First-principles data

- T2-MgAl2C2 in P-3m1, Cu substituting for Mg, 1 in 9: DFT (PBE) (remark: doubtful) calculated widest gap near the Fermi level 1.829 eV
- Hg1 Se1 Te1 Zn1 in P2, neutral Te vacancy (next to 1 Hg and 3 Zn), 24 atoms/cell: PBE0@PBE calculated widest gap near the Fermi level 1.189 eV, calculated gap between filled and empty levels 1.189 eV
- Li1 Na1 Nb2 O6 in R3, neutral O vacancy (4-fold site), 40 atoms/cell: DFT (PBEsol) calculated widest gap near the Fermi level 2.782 eV, calculated gap between filled and empty levels 0.117 eV
- In4 S2 Se1 Te1 in P3m1: hybrid DFT (HSE06) calculated widest gap near the Fermi level 0.934 eV, calculated gap between filled and empty levels 0.934 eV
- beta-trisilicon tetranitride in P6$_3$/m, S atom occupying a N lattice site (site 1 of 2), site fraction 1/24: DFT (PBE) calculated widest gap near the Fermi level 3.460 eV, calculated gap between filled and empty levels 0.000 eV; vs measured: undoped Si3N4 (amorphous): band gap = 5.0 eV (298 K)
- TaNbO5 in P21/m, neutral Ta vacancy, 28-atom cell: DFT (PBE) calculated widest gap near the Fermi level 1.467 eV, calculated gap between filled and empty levels 0.000 eV
- Cd1 Na1 P1 in P6$_3$mc, neutral Cd vacancy, 24 atoms/cell: DFT (r2SCAN) calculated widest gap near the Fermi level 0.500 eV, calculated gap between filled and empty levels 0.000 eV
- Ga8 S1 Se7, neutral Se vacancy (site 1 of 3) in a sheet, 32 atoms/cell: DFT (PBEsol) calculated widest gap near the Fermi level 0.941 eV, calculated gap between filled and empty levels 0.941 eV
- CrF3 in R-3c: PBE0 calculated widest gap near the Fermi level 5.402 eV, calculated gap between filled and empty levels 5.402 eV, largest spin moment on one atom 2.868 μB; vs measured: ordered moment = 3 μB (rhombohedral VF3 type, for Cr, neutron diffraction)
- rhombohedral CrCl3 in R-3: hybrid DFT (HSE06) calculated widest gap near the Fermi level 3.971 eV, calculated gap between filled and empty levels 3.971 eV, largest spin moment on one atom 2.996 μB; vs measured: optical gap = 1.76 eV (single crystal, low-temperature absorbance), ordered moment = 2.86 μB (single crystal, for Cr, 5.5 K, single-crystal neutron diffraction)
- Mg1 O2 Zn1 in P3m1, neutral Mg-on-Zn antisite defect (site 1 of 3), 36 atoms/cell: HSE06@PBE calculated widest gap near the Fermi level 3.516 eV, calculated gap between filled and empty levels 3.516 eV; vs measured: Mg0.5Zn0.5O (alloy): band gap = 4.5 eV (film)
- Mg3 S5 Se1 Zn3 in P3m1: PBEsol0 calculated widest gap near the Fermi level 3.591 eV, calculated gap between filled and empty levels 3.591 eV
- C1 Ga2 S1 in R3m, neutral Ga vacancy (3-fold site), 28 atoms/cell: rVV10 (remark: doubtful) calculated widest gap near the Fermi level 0.495 eV
- Ge1 Li2 Pb1 Se4 in I-4, Sb atom occupying a Pb lattice site, site fraction 1/4: PBE+D3(BJ) calculated widest gap near the Fermi level 0.455 eV, calculated gap between filled and empty levels 0.000 eV
- BiTeI, sheet, under +0.75% of biaxial strain in its plane: hybrid DFT (HSE06) calculated widest gap near the Fermi level 2.018 eV, calculated gap between filled and empty levels 2.018 eV
- Al2 As5 In4 Sb1 in Cm, neutral Sb-on-As antisite defect (site 4 of 5), 36 atoms/cell: DFT (r2SCAN) calculated widest gap near the Fermi level 0.565 eV, calculated gap between filled and empty levels 0.565 eV